Compound	Space group	Case	Theory	Bulk modulus B [GPa]	experimental value
RuCoNi2Si8	P4/mmm	-	PBEsol	171	-
Lu2 Mg1 O6 Si1	R-3	-	MACE-MPA-0 (machine-learned potential)	111	-
P1 S2 Sc3	Immm	-	r2SCAN	103	-
H3 K2 Rb1	Immm	-	PBEsol	12	-
Ga2 Ta1 Zn1	P4/mmm	-	PET-OMAD-S (machine-learned potential)	124	-
Cu3 P1 Y1	I4mm	-	PBEsol	130	-
Ag1 In1 Ti2 Zr4	Pm	-	PBEsol	113	-
In1 La1 Lu2	P4/mmm	-	r2SCAN	43	-
anti-NiAs-type niobium nitride	-	under 2.5 GPa pressure	PET-OMAD-S (machine-learned potential)	305	NbN (hexagonal epsilon, P63/mmc) at ambient pressure: bulk modulus = 373 GPa (ceramic, 300 K, ultrasonic measurements)
Ir1 Sc1 Y1 Zn1	F-43m	-	HSE06	111	-
La3SbAs2	Immm	-	PBEsol	65	-
Hg5 S3 Se1 Te1	R3m	-	MACE-MPA-0 (machine-learned potential)	41	-